ordered Zn0.5Hg0.5La2Se4 [I-4, no. 82], -2% biaxial strain in the (001) plane / DFT-PBE / computed smallest valence-to-conduction band gap at the same k-point: 1.353 eV
moissanite-6H (carborundum), +1% biaxial strain in the (0001) plane / HSE06@PBE / computed smallest valence-to-conduction band gap at the same k-point: 4.172 eV; vs expt.: unstrained SiC (3C, F-43m): smallest direct gap = 6.0 eV (298 K)
PbSnHf2O6 [P4/mmm, no. 123], at 9 GPa / HSE06@PBE / computed smallest valence-to-conduction band gap at the same k-point: 3.022 eV
CSi7 [P-4m2, no. 115] / hybrid DFT (HSE06) / computed smallest valence-to-conduction band gap at the same k-point: 0.443 eV
ordered In0.75Al0.25N [P-43m, no. 215], on the lattice of Ga3AlN4 / GW (G₀W₀@PBE) / computed smallest valence-to-conduction band gap at the same k-point: 2.472 eV
ordered MgS0.25Te0.75 [P-4m2, no. 115], +1.5% biaxial strain in the (001) plane / GW (G₀W₀@PBEsol) / computed smallest valence-to-conduction band gap at the same k-point: 3.235 eV
BaTiO2S [Pm, no. 6], -2.4% uniaxial strain along [010], other dimensions held / GW (G₀W₀@PBEsol) / computed smallest valence-to-conduction band gap at the same k-point: 3.452 eV
h-boron nitride, +0.75% uniaxial strain along [0001] / HSE06@PBE / computed smallest valence-to-conduction band gap at the same k-point: 4.854 eV; vs expt.: BN (hexagonal (layered), P63/mmc): smallest direct gap = 6.42 eV (film, 300 K, photocurrent excitation spectroscopy)
Rb2Mg2SbBi [P4mm, no. 99] / DFT-PBE / computed smallest valence-to-conduction band gap at the same k-point: 0.707 eV
ordered MgSn0.5Ge0.5O3 [R3, no. 146] / HSE06@PBE / computed smallest valence-to-conduction band gap at the same k-point: 4.309 eV
NaYGe2O6 [P4/mmm, no. 123], at 8 GPa / GW (G₀W₀@PBE) / computed smallest valence-to-conduction band gap at the same k-point: 4.594 eV
trirutile-type lithium hexafluorotitanate, -4.5% biaxial strain in the (001) plane / hybrid DFT (HSE06) / computed smallest valence-to-conduction band gap at the same k-point: 6.686 eV